Formula; Symmetry; Case; Functional; Computed smallest direct gap [eV]; measured
Mg6O7Zn; R-3m, #166; +2% axial strain in the [11-20] direction; HSE06+D4; 5.276; -
HIKLi; P4mm, #99; (100) plane strained biaxially by +1.5%; PBE+D3(BJ); 3.853; -
Cd2SSe; P3m1, #156; 1.5 GPa; HSE06@PBE; 1.670; -
Br4SnSr; P4/nmm, #129; -; HSE06@PBE; 3.600; -
4H-carborundum; -; +2.25% (0001) biaxial strain, out-of-plane dimension fixed; HSE06@PBE; 4.380; unstrained SiC (cubic, F-43m): smallest direct gap 6.0 eV (300 K)
AlGaPSb; R3m, #160; -; HSE06@PBE; 0.909; -
CNa2SeZn2; P4mm, #99; -; HSE06@PBE; 1.284; -
H2S (hydrogen sulphide); P4_2nm, #102; -; GW (G0W0 from PBE); 6.877; -
K2NiF4-type distrontium stannate; I4/mmm, #139; (001) plane strained biaxially by +0.75%; PBE; 2.859; unstrained Sr2SnO4 (Cmce): optical gap 4.6 eV (roughly, at an unstated temperature, by optical absorption)
trigonal trimagnesium diantimonide; -; lattice fixed to that of Mg3Bi2; r2SCAN; 1.484; -
Cd4Mg2S7Zn; R-3m, #166; (0001) plane strained biaxially by +1%; PBE; 0.592; -
CrFeO3; R32, #155; -; r2SCAN; 1.155; CrFeO3 (alloy, R-3c): band gap 1.67 eV (diffuse reflectance at room temperature)